HfZrN2Cl2 [R3m]; r2SCAN meta-GGA; compression modulus 39 GPa
platinum disulfide [P3̄m1]; HSE06+D3; computed direct band gap 1.42 eV; mass per unit volume 8.42 g/cm3; ΔE vs. competing phases -47 meV atom⁻¹; vs experimental value: density = 7.66 g/cm³ (hexagonal, powder)
InAl3P4 [P-43m]; r2SCAN meta-GGA (remark: no self-trapped carrier was found); hole self-trapping energy 0.00 eV
ThBe₄N₄ [P4/nbm]; r2SCAN meta-GGA; mass per unit volume 6.42 g/cm3; ΔE vs. competing phases 24 meV atom⁻¹; E_coh 5.83 eV per atom
FeSi-type RuGe; r2SCAN meta-GGA; compression modulus 187 GPa
Ag₂RaSiSe₄ [I222]; DD-RSH-CAM with spin-orbit coupling; computed VBM–CBM gap 1.84 eV
Sr3Cd2As2Se2 [R-3m], (10-17) surface; r2SCAN+rVV10; surface energy σ 0.55 J m⁻²
Au₂Ag [P3̄m1]; r2SCAN meta-GGA; cell volume per atom 17.4 Å3/atom
(0001) Nb₆ScMgLiO₁₁ surface [P3m1]; r2SCAN meta-GGA (remark: may be polar); surface energy σ 1.61 J m⁻²
Cu₃AsS₄ [P4̄3m]; HSE06 hybrid DFT; cell volume per atom 18.4 Å3/atom; vs experimental value: Cu3AsS4 (Pmn21): volume = 18.46 Å³/atom (diffraction)
(010) NbGa₄LiCs₆S₁₂ surface [C2]; r2SCAN meta-GGA; surface energy σ 0.11 J m⁻²
SnLa₂O [P4/nmm], elements: metals; r2SCAN meta-GGA (remark: another defect is cheaper); minimum swap energy ΔE_swap over pairs of unlike atoms 5.27 eV
Mg2SnSiP4 [I-4]; r2SCAN+rVV10, averaged at 300 K; mean hole effective mass mh* 0.75 m₀
calcite-type barium carbonate; HSE06 hybrid DFT; computed VBM–CBM gap 6.08 eV
Te₂Se [P6₃mc]; G0W0 with spin-orbit coupling; computed VBM–CBM gap 0.36 eV
GeTa₂Te₄ [Pnnm]; r2SCAN+rVV10; rigidity modulus 38 GPa; modulus of elasticity in tension 95 GPa
Hf₃Sc₅ [Amm2]; r2SCAN meta-GGA (remark: the magnetic order is undecided); maximum atomic magnetic moment μ_max 0.14 Bohr magnetons; saturation magnetisation μ_0M_s 0.08 T; magnitude of the spin polarization at the Fermi level 18 %; min(E_non-FM) − EFM 2.6 meV per magnetic atom
InHgNi₆ [P6̄m2]; r2SCAN+rVV10; maximum atomic magnetic moment μ_max 0.47 Bohr magnetons; saturation magnetisation μ_0M_s 0.28 T; magnitude of the spin polarization at the Fermi level 68 %; min(E_non-FM) − EFM 4 meV per magnetic atom
K5Pt2H2S4O12ICl4 [Cm], element: Pt; r2SCAN, initial state alone; average Pt 4f7/2 binding energy in the initial-state approximation 70.37 eV; maximum Pt 4f7/2 BE difference between sites (initial-state estimate) 1.69 eV
Ca4V2O9 [P21/m]; r2SCAN+U; cell volume per atom 16.5 Å3/atom
La2Sn [I4/mmm], (110) surface; r2SCAN+rVV10; workfunction 3.26 eV
Al₂₆YbB₅₄ [P6/mmm]; r2SCAN meta-GGA; mass per unit volume 3.49 g/cm3; E_coh 5.37 eV per atom; density of states at the Fermi level 0.12 per eV per atom
ZnCeCsSe₂S [Cmcm]; r2SCAN meta-GGA; compression modulus 26 GPa
(0001) Sn₂Zr₃N₂ surface [R3̄m]; r2SCAN meta-GGA; workfunction 5.07 eV
TcW₈Lu₁₅O₄₈ [P1]; r2SCAN meta-GGA; ΔEf -3.18 eV per atom
SrRhGe3 [I4mm], (100) surface; r2SCAN meta-GGA (remark: on (100), with the saddle 0.26 eV below the gas); ΔE‡_diss from H₂(g) (r²SCAN) 0 eV
WTa₂O₈ [Pma2]; r2SCAN meta-GGA; ΔEf -2.81 eV per atom
Ti₁₆Lu₁₅PbO₅₆ [Cm]; HSE06 hybrid DFT; computed VBM–CBM gap 2.80 eV
pyrochlore iridate Nd₂Ir₂O₇, neutral V_O, O-rich; r2SCAN meta-GGA; energy of formation 4.18 eV
strontium zinc oxide [Pnma]; r2SCAN, without spin-orbit coupling, over all directions; CBM effective mass 0.35 m₀
barium cyanamide [R3̄m]; r2SCAN+rVV10; mass per unit volume 4.59 g/cm3; ΔE vs. competing phases 112 meV atom⁻¹; E_coh 5.76 eV per atom; vs experimental value: BaCN2 (orthorhombic, Pn21a or Pnma): density = 3.11 g/cm³ (single crystal, X-ray density, X-ray diffraction)
PtLu₆Ge₂Si₈ [Pmm2], compare: mixture; DFT (PBEsol); DFT energy gap at the PBEsol level 0.00 eV